Calculated properties

DFT-LDA predicts that InSe$_4$Ta$_4$Te$_4$ (F$\bar{4}$3m) (remark: doubtful: it includes the strain energy of another functional's geometry) has a formation energy of -0.48 eV per atom.
GGA-PBE gives C$_2$TaW (P4/mmm) a formation energy of -0.21 eV per atom.
PET-OMat-S (machine-learned potential) gives AlGa$_2$N$_5$Sc$_2$ (R3m) a formation energy of -1.00 eV per atom.
RPBE gives Al$_5$InP$_6$ (P3m1) a formation energy of -0.55 eV per atom.
r2SCAN+rVV10 predicts that CaNi$_5$ (P6/mmm) (remark: doubtful: it includes the strain energy of another functional's geometry) has a formation energy of -0.07 eV per atom.
PET-OMat-S (machine-learned potential) gives GeNi (F$\bar{4}$3m) a formation energy of 0.27 eV per atom.
r2SCAN meta-GGA predicts that C$_2$NbSi (Pm) has a formation energy of 0.00 eV per atom.
GGA-PBEsol gives CeCuO$_4$Pb (I4mm) a formation energy of -1.95 eV per atom.
GGA-PBE gives O$_3$SnZn (R32) a formation energy of -1.49 eV per atom.
SCAN gives MgMnS$_2$ (Cm) (remark: not the ground state; doubtful: it includes the strain energy of another functional's geometry) a formation energy of -1.22 eV per atom.
GGA-PBEsol gives La2LuScO6 (Pm) a formation energy of -3.48 eV per atom.
GGA-PBE gives NbO$_6$V$_2$ (P$\bar{3}$m1) a formation energy of -2.19 eV per atom.
r2SCAN meta-GGA predicts that BiO$_6$RuSr$_2$ (P4/mmm) (remark: doubtful: it includes the strain energy of another functional's geometry) has a formation energy of -1.92 eV per atom.
optB88-vdW predicts that ordered W$_{0.5}$Mo$_{0.5}$Se$_2$ (Pm) has a formation energy of -0.52 eV per atom.
WC predicts that ordered MoSe$_{0.25}$Te$_{1.75}$ (Pm) (remark: doubtful: it includes the strain energy of another functional's geometry) has a formation energy of -0.34 eV per atom.
GGA-PBEsol gives La3Ir4Fe4B6 (Fmm2) a formation energy of -0.54 eV per atom.
LAK predicts that AgLaO$_3$ (R$\bar{3}$c) (relaxed from R3c) (remark: doubtful: it includes the strain energy of another functional's geometry) has a formation energy of -1.96 eV per atom.
PET-OMat-S (machine-learned potential) predicts that ZrNbNi2 (Pm) has a formation energy of -0.28 eV per atom.
DFT-LDA gives HgMnSSe (R3m) (remark: doubtful: it includes the strain energy of another functional's geometry) a formation energy of -0.35 eV per atom.
PBE+U gives Ba$_2$F$_9$FeIn (P2$_1$) a formation energy of -3.42 eV per atom.
GGA-PBEsol predicts that Cd$_2$PbSe$_3$ (P$\bar{3}$m1) has a formation energy of -0.49 eV per atom.
SevenNet-0 (machine-learned potential) gives Ge3Si3N8 (Cc) a formation energy of -0.62 eV per atom.
SevenNet-0 (machine-learned potential) predicts that Ir2PtNiGe4 (Pm) has a formation energy of -0.40 eV per atom.
LAK gives cubic perovskite LaCrO3 (remark: not the ground state; doubtful: it includes the strain energy of another functional's geometry) a formation energy of -3.17 eV per atom. Experimentally, LaCrO3 (Pnma) has a formation enthalpy of -1536 kJ/mol (298.15 K, from solid-state cell emf measured at 875-1175 K).